Calculated properties

CdO [Fm-3m], (001) surface, 11.8 Å film / SOGGA / freestanding-film absorptance A(589 nm) 6.038 % / freestanding-film absorptance A(193 nm) 17.05 %
tetragonal TaVP2O10 [P4mm] / r2SCAN / E_f -2.64 eV atom⁻¹
tetragonal ordered MgSe0.25S0.25Te0.5 [I-4] / PBEsol / average electron effective mass 0.19 m_0
triclinic Zr2Sn3S7Se3 [P1] / PBE0 / calculated largest eigenvalue gap in the neighborhood of the Fermi level 2.181 eV / calculated gap between the highest occupied and lowest unoccupied levels 2.181 eV
hexagonal Pd7B3 [P6_3mc], substitutional phosphorus on the boron site (P_B), site fraction 1/12 / r2SCAN / electronic density of states near the Fermi level (within about 0.4 eV) 0.324 states/eV per atom
tetragonal CaRhPtGa2(100) surface [P4/nmm], t_film = 4.2 Å / PBEsol+DMFT / calculated bandgap 0.00 eV
monoclinic ZrTe3 (zirconium tritelluride) [P2_1/m], substitutional bromine on the tellurium site (Br_Te) (site 3 of 3), site fraction 1/24 / r²SCAN+D3(BJ) / substitutional energy -1.05 eV
TaSe4 [P4/mcc], (110) surface, 8.3 Å film / PBEsol / calculated bandgap 0.00 eV
TaTiMo2Al12 [Fmmm] / r2SCAN / electronic density of states near the Fermi level (within about 0.4 eV) 0.342 states/eV per atom
Na2PdCl6 (sodium hexachloropalladate(IV)), ultrathin sheet / TPSS / ionization potential 7.92 eV
tetragonal Rh5NiAl4(110) surface [P4/mmm], t_film = 6.3 Å / r2SCAN / electronic density of states near the Fermi level (within about 0.2 eV) 0.520 states/eV per atom / spin polarization near E_F -15.40 % / highest spin moment of any atom 1.146 μB
tetragonal ThCuAsO [P4/nmm] / r2SCAN / unit cell dimension a 3.964 Å / length of lattice vector c 8.464 Å / crystal density 9.650 g/cc / average nearest-neighbor distance ⟨d_NN⟩ 2.442 Å / average distance from Cu to its 4 nearest neighbors 2.480 Å [lab value: a = 3.961 Å]